DFT results

[HSE06] Sr2La2Ge2O9 (P2_1/c, no. 14): calculated band gap = 5.19 eV
[HSE06] Pb7Sb2F20 (P-1, no. 2): calculated band gap = 5.60 eV
[r2SCANh] NdPaO4 (I4_1/amd, no. 141) (remark: 4f levels left out): calculated band gap = 4.08 eV
[HSE06] Pb3CrO6 (P-1, no. 2): calculated band gap = 2.66 eV
[r2SCANh] ordered ZnGeAs0.5P1.5 (C2, no. 5): calculated band gap = 1.84 eV
[GW (G0W0 from r2SCAN)] La2(N3)NF2 (C2/m, no. 12), start: r²SCAN: calculated band gap = 3.94 eV
[HSE06] Hg8Mo3O13 (P2/c, no. 13): calculated band gap = 2.10 eV
[HSE06] MgMnV(BO3)2 (Pnn2, no. 34): calculated band gap = 3.41 eV
[TASK] LuHfNb3W3O20 (Cmm2): calculated band gap = 1.44 eV
[HSE06] ordered Ga1.5Al0.5O3 (Cm, no. 8): calculated band gap = 4.57 eV; vs expt.: Ga1.5Al0.5O3 (alloy, monoclinic beta, C2/m): band gap = 5.15 eV (film, XPS energy loss onset)
[HSE06] Na2Si2O5 (P2_1, no. 4): calculated band gap = 6.34 eV
[HSE06] ordered KAs0.5P0.5 (P2_12_12_1, no. 19): calculated band gap = 1.54 eV
[G0W0 with spin-orbit coupling] LuB3O6 (Cc, no. 9): calculated band gap = 8.21 eV
[HSE06] PaMnCSb (P4/nmm, no. 129): calculated band gap = 0.71 eV
[HSE06] Tl4PbO3 (Cm, no. 8): calculated band gap = 0.73 eV
[r2SCAN] LiTb4Ga6Al6 (Im-3m, no. 229) (remark: 4f levels left out): calculated band gap = 0.00 eV
[r2SCAN] Sr2Bi2ZnTi3O12 (C2, no. 5): calculated band gap = 2.98 eV
[HSE06] SrPb4Te5 (R-3m, no. 166): calculated band gap = 1.27 eV
[HSE06] Sr3SnS4 (R-3m, no. 166): calculated band gap = 2.42 eV
[HSE06] Cd2PI (Pna2_1, no. 33): calculated band gap = 2.05 eV
[HSE06] SOF2 (P212121): calculated band gap = 6.67 eV
[HSEsol] CdZnSiAs2S (Cmc21): calculated band gap = 0.83 eV
[HSE06] NaTlMg6S8 (Fm-3m): calculated band gap = 1.88 eV
[r2SCAN+rVV10] K4Pt (P4/mcc, no. 124): calculated band gap = 0.00 eV
[HSE06] γ-Sn3N4: calculated band gap = 1.64 eV; vs expt.: band gap = 1.6 eV (γ, spinel, direct, approximate)
[DD-r2SCANH with spin-orbit coupling] Zn3AsI3 (Pmm2, no. 25): calculated band gap = 3.01 eV
[HSE06] CdTe2 (Cc, no. 9): calculated band gap = 1.04 eV; vs expt.: CdTe2 (Pa-3): band gap = 1.08 eV (film, indirect gap)
[HSE06] RaNiO3 (P6_3/mmc, no. 194): calculated band gap = 3.31 eV
[HSE06] Zn3Ga4P6 (C222, no. 21): calculated band gap = 0.69 eV
[r2SCAN] MgPdF6 (P-31c, no. 163): calculated band gap = 2.30 eV
[r2SCAN+rVV10] SbAs (P2_13, no. 198): calculated band gap = 0.58 eV; vs expt.: SbAs (R3m): band gap = 0 eV (metallic, no gap)
[r2SCAN+U] TaVO4 (Pmm2, no. 25): calculated band gap = 0.58 eV